| crystal | space group | experiment | theory | remark | result |
|---|---|---|---|---|---|
| Ba4MgTe5 | R-3m | - | DFT-r2SCAN | - | crystal density 5.015 g/cc; ⟨d$_{NN}$⟩ 3.396 Å; a 4.833 Å; c lattice constant 59.50 Å; avg. NN distance at the Te site (6 neighbors) 3.429 Å |
| VNb$_{5}$N$_{3}$ | Cm | - | PET-OMat-S (machine-learned potential) | - | Hill-averaged shear modulus G$_{H}$ 100.6 GPa; Hill Young's modulus E$_{H}$ 264.3 GPa; largest normal-mode wavenumber at the simulation cell's Brillouin-zone center 589.0 1/cm; alloy formation enthalpy from the P$\bar{3}$1m parent compounds Nb$_{2}$N and V$_{2}$N 25.87 meV per atom; isotropic Poisson ratio (VRH) 0.314; longitudinal sound velocity v$_{l}$ (polycrystalline) 6.927 km s⁻¹ |
| Ag$_{2}$Cd$_{2}$Ca | I4/mmm | - | DFT-PBEsol | - | lowest zone-center optical phonon frequency (negative if imaginary) 65.18 1/cm |
| Cu$_{5}$Rh | Cmmm | - | DFT-PBEsol | without LO-TO splitting | top zone-centre optical mode 261 1/cm |
| Fr2MnCl6 | Fm-3m | - | LAK | doubtful: it includes the strain energy of another functional's geometry | formation energy per atom -1.79 eV per atom |
| BiMgBaF | P4/nmm | a = 4.636, c = 9.86 Å (LaOAgS-type (1111) tetragonal, 293 K, powder XRD) | DFT-r2SCAN | - | a 4.667 Å; c lattice constant 9.898 Å; crystal density 6.003 g/cc; ⟨d$_{NN}$⟩ 2.818 Å; shortest F–neighbor distance in the first coordination shell 2.688 Å; largest F–ligand distance in the first coordination shell 2.688 Å |
| Ga$_{2}$CuPd | P4/mmm | - | MACE-MPA-0 (machine-learned potential) | - | incompressibility 101 GPa |
| Al$_{5}$ScY$_{4}$ | P4/mmm | - | DFT-HSE06 | - | formation energy per atom -0.49 eV per atom |